Calculated properties

PbRuTeO6 [P312], +2% equibiaxial strain in (0001), other strain components zero | hybrid DFT (HSE06) | magnetic moment: 0.22 μB per atom
Ni2Si3 [P6_3/mmc] | DFT-PBEsol | volume: 12.8 Å³ per atom
Mg2Te3O [P2_1] | DFT-PBEsol | lowest optical phonon at the zone centre (negative if imaginary): 42.38 cm⁻¹
Ga4AlP5 [I-4] | hybrid DFT (HSE06) | calculated band gap: 2.29 eV
half-Heusler TiRhSb [F-43m] | DFT (r2SCAN) | formation energy: -0.95 eV per atom
AgCuZnAl [F-43m] | DFT-PBEsol | volume: 14.1 Å³ per atom
BaCaAuAs [F-43m] | DFT-PBEsol | elastic constant C44: 13.65 GPa | Poisson's ratio (Hill average): 0.316 | longitudinal speed of sound in a polycrystal: 3.272 km/s | transverse speed of sound in a polycrystal: 1.697 km/s | elastic Debye temperature: 189.2 K
TiSe2 [P6_3mc], biaxially strained by -0.8% in the (0001) plane | r²SCAN+D3(BJ) | lattice constant a: 3.504 Å | lattice constant c: 12.38 Å | density: 5.194 g/cm³ | mean distance to the nearest neighbour: 2.538 Å | shortest distance from Se to its first shell of neighbours: 2.537 Å | longest distance from Se to its first shell of neighbours: 2.542 Å; vs measured: unstrained TiSe2 (hexagonal, P-3m1): density = 5.26 g/cm³
Ca3MgO4 [Cmmm], under uniaxial strain of -1.6% in the [001] direction | DD-RSH-CAM | calculated band gap: 7.38 eV
Rb2NaInI4 [P2/m] | hybrid DFT (HSE06) | calculated smallest direct gap: 3.596 eV
MgPt5 [Cmmm], +1.5% uniaxial strain along [100], other dimensions held | EAM (force field) | energy relative to the unstrained cell: 2.828 meV/atom | uniaxial stress, positive in tension: 3.748 GPa
Ti4InSiC2 [P-6m2] | PET-OMat-S (machine-learned potential) | elastic constant C44: 95.88 GPa | Poisson's ratio (Hill average): 0.216 | longitudinal speed of sound in a polycrystal: 7.162 km/s | transverse speed of sound in a polycrystal: 4.308 km/s | elastic Debye temperature: 587.4 K
Sn3SSe2 [C2/c] | PET-OMat-S (machine-learned potential) | lowest optical phonon at the zone centre (negative if imaginary): -50.72 cm⁻¹
1T-VSe2 [P-3m1], +1.6% equibiaxial strain in (0001), other strain components zero | HSE06+D3(BJ) | density of states within about 0.2 eV of the Fermi level: 0.180 states/eV per atom | spin polarisation near the Fermi level: 84.69 % | largest spin moment on one atom: 1.300 μB | energy relative to the unstrained cell: 4.817 meV/atom | mean in-plane stress, positive in tension: 2.428 GPa
Ca2Pd3Zn [R-3m] | DFT-PBEsol | bulk modulus: 96 GPa
AgGaSe2 [Pmn2_1] | DFT-PBEsol | density of states within about 0.2 eV of the Fermi level: 0.065 states/eV per atom | energy relative to the I-42d structure: 75.53 meV/atom
Pb7CdTe8 [Pmmm] | DFT (r2SCAN) | formation energy: -0.49 eV per atom
Fr2Na3Cl5 [C2/m] | r²SCAN+D3(BJ)-ATM | electron effective mass: 0.38 electron masses
MgC2 [P4_2/mnm] | DFT (r2SCAN) | mean electronic relative permittivity: 3.907 | long-wavelength refractive index (mean over directions): 1.977 | birefringence (extraordinary less ordinary index): -0.157
TaS2 [R-3m], under uniaxial strain of -0.8% in the [1-100] direction | DFT (LDA) (remark: without LO-TO splitting) | highest zone-center phonon: 385 cm⁻¹; vs measured: unstrained TaS2 (2H, P63/mmc): highest zone-centre phonon = 404 cm⁻¹ (single crystal, 300 K, Raman spectroscopy)
LiCdPTe4 [I-4], uniaxial strain ∥ [110]: -2.4%, transverse dimensions constant | DFT-PBEsol | energy relative to the unstrained cell: 1.448 meV/atom | uniaxial stress, positive in tension: -0.605 GPa
Hf3TiCN3 [P3m1] | DFT-PBEsol | volume: 11.1 Å³ per atom
In6N2AsPSb2 [Cm] | WC (remark: doubtful: it includes the strain energy of another functional's geometry) | energy of mixing from In3NAsSb and In3NPSb in the P3m1 structure: 0.187 meV/atom
HfWTiN3 [P-3m1], lattice parameters set to HfZrTiN3 values | DFT (r2SCAN) | mean distance to the nearest neighbour: 2.219 Å | mean distance from the W site to its 6 nearest neighbours: 2.230 Å